Calculated properties

BrCa₄ClH₆ [C2/m] by DFT (LDA) → theoretical direct band gap 1.480 eV
cristobalite-type germanium(IV) oxide [P4₁2₁2], +2.4% shear deformation between [100] and [001] by DFT-PBEsol → theoretical direct band gap 3.368 eV [experiment: unstrained GeO2 (rutile, P42/mnm): band gap 4.68 eV (10 K, optical absorption)]
NaTaO3 [Cmmm] by N12-SX → theoretical direct band gap 4.657 eV, hole conductivity effective mass (directional harmonic mean) 2.033 m₀ [experiment: NaTaO3 (perovskite, Pnma): band gap 4.0 eV (powder, solid-state synthesis at 850 °C)]
AuCs₃K₂Sb₂ [R-3m] by DFT-HSE06 → theoretical direct band gap 1.926 eV
cubic potassium hexabromostannate(IV) by DFT-HSE06 → theoretical direct band gap 2.239 eV
Al₄As₃Ga₂P₃ [P3m1] by DFT (LDA) → theoretical direct band gap 1.325 eV
Al₅Sb₃Te₃ [Pmm2] by DFT-PBEsol → theoretical direct band gap 0.771 eV
CClSb [I4mm], under 1.5 GPa pressure by HSE06+D3 → theoretical direct band gap 2.790 eV, hole conductivity effective mass (directional harmonic mean) 0.901 m₀, stiffness matrix element C11 9.92 GPa, stiffness matrix element C12 13.74 GPa, stiffness matrix element C13 2.84 GPa, stiffness matrix element C33 30.07 GPa
BH₅Zn [C2/c] by DFT-HSE06 → theoretical direct band gap 3.879 eV
Au₂CaS₄Si [I222], in the SrAu₂SiS₄ lattice by DD-r2SCANH → theoretical direct band gap 2.993 eV
Al₂As₄Ca₂Sr [C2/m], +2.25% shear deformation between [001] and [010] by DFT-r2SCAN → theoretical direct band gap 0.438 eV
zinc-blende CdTe [F-43m] by DFT-PBEsol → theoretical direct band gap 0.644 eV [experiment: band gap 1.56 eV (0 K)]
Al₄InN₁₂Sc₆Y [Cm] by DFT-r2SCAN → theoretical direct band gap 2.942 eV
BiPSr₂Zn [Cmc2₁] by HSE12 → theoretical direct band gap 0.492 eV
C₁₄H₁₀N₄O₄ [P-1], uniaxial strain ∥ [100]: -1.6% by DFT-r2SCAN → theoretical direct band gap 2.815 eV
Sr2GaSe4 [P21/c] by DFT-PBEsol → theoretical direct band gap 0.810 eV